DFT results

B16Bi8Fe7LaO48 (P-1)
functional: r2SCAN+U
D_calc: 5.87 g/cc

AgCu3O4(10-10) surface (P-6m2)
functional: r2SCAN
remark: may be polar
γ_surf: 0.78 J/m2

As2Zr(102) surface (Pnma)
functional: r2SCAN
γ_surf: 1.07 J/m2

K2MgS2Se2Sn (P-421m)
functional: PBEsol
D_calc: 3.57 g/cc
formation energy ΔEcp relative to the most competing phases: 27 meV atom⁻¹

Sr3Ir2O9 (R-3)
functional: r2SCAN
mean atomic volume: 13.1 Å³ per atom

As2Ir4KZn2 (P4/mmm)
functional: r2SCAN
elastic shear modulus: 42 GPa
elastic modulus: 107 GPa

Ba4Ir3O10 (Cmce)
functional: r2SCAN
mean atomic volume: 14.9 Å³ per atom
experimental value: volume = 14.98 Å³/atom (diffraction)

LaNi4 (R-3m)
functional: PBEsol
surface energy weighted by Wulff facet area fractions: 1.10 J/m2
relative area of the most exposed facet family in the Wulff construction: 56 %
Wulff shape flatness: 2.54
elongation of the equilibrium morphology: 1
energy of formation of a 5 nm nanocrystal: -0.104 eV atom⁻¹

CaCu2O3 (Pmmn)
functional: r2SCAN+U
incompressibility: 64 GPa

La5RhTe4 (C2/m)
functional: r2SCAN+rVV10
heat of formation: -1.61 eV atom⁻¹

β-OsP4
functional: r2SCAN
elastic shear modulus: 126 GPa
elastic modulus: 304 GPa

K2MgSn(010) surface (Cmcm)
functional: r2SCAN
γ_surf: 0.25 J/m2

Nb24O25(100) surface (Pm-3m)
functional: r2SCAN
γ_surf: 1.56 J/m2

Co2LiNi2 (P-3m1)
functional: r2SCAN
heat of formation: 0.05 eV atom⁻¹

CrMo2O10Ta (P21/m)
functional: r2SCAN+U
incompressibility: 112 GPa

Ge3NbSc4 (I4/mcm)
functional: LDA
magnetic moment per atom: 0.00 μ_B/atom

FH2NZn (P212121)
functional: HSE06
calculated direct gap Eg^dir: 5.52 eV

Mg3Ga8Al2Sn3P16 (P-42c)
functional: derived from HSE06, and from the study of doping limits (r2SCAN, against HSE06's band edges)
energy difference between the n-type and p-type doping limits: 0.57 eV

Sc6Ta5Re3N16 (Amm2), (101) surface
functional: PBEsol
γ_surf: 2.46 J/m2

NiPdP4 (P-1)
functional: r2SCAN+D4
magnetic moment per atom: 0.00 μ_B/atom

Co4CsCu3Mn2O12 (C2/m)
functional: r2SCAN+U
calculated direct gap Eg^dir: 2.03 eV

Cu2Ni3 (R-3m)
functional: r2SCAN
calculated VBM–CBM gap: 0.00 eV

LuCuO3 (Pnma)
functional: r2SCAN+U+rVV10
elastic shear modulus: 73 GPa
elastic modulus: 190 GPa

GePtSn (R-3m)
functional: r2SCAN
magnetic moment per atom: 0.00 μ_B/atom